First-principles data

α-aluminum hydride, (10-10) biaxial strain, ε_∥ = -2.25%, ε_⊥ = 0; HSE06@PBE; calculated direct band gap 4.208 eV; vs expt.: unstrained AlH3 (R-3c): optical gap = 3.72 eV (powder, UV-vis diffuse reflectance absorption edge)